compound & space group & functional & remark & maximum zone-center phonon frequency (no LO-TO splitting) [cm-1] & expt. \\
\hline
tetragonal Mg2PdZn & P4/mmm, no. 123 & PET-OMat-S (machine-learned potential) & without LO-TO splitting & 277 & - \\
rock-salt InN & Fm-3m & DFT (LDA) & without LO-TO splitting & 278 & InN (F-43m): highest zone-centre phonon = 457 cm⁻¹ (film, Raman scattering) \\
orthorhombic Ti2MoN3 & Immm, no. 71 & PET-OMat-S (machine-learned potential) & without LO-TO splitting & 535 & - \\
trigonal Ti3CN2 & P-3m1, no. 164 & PET-OMAD-S (machine-learned potential) & without LO-TO splitting & 678 & - \\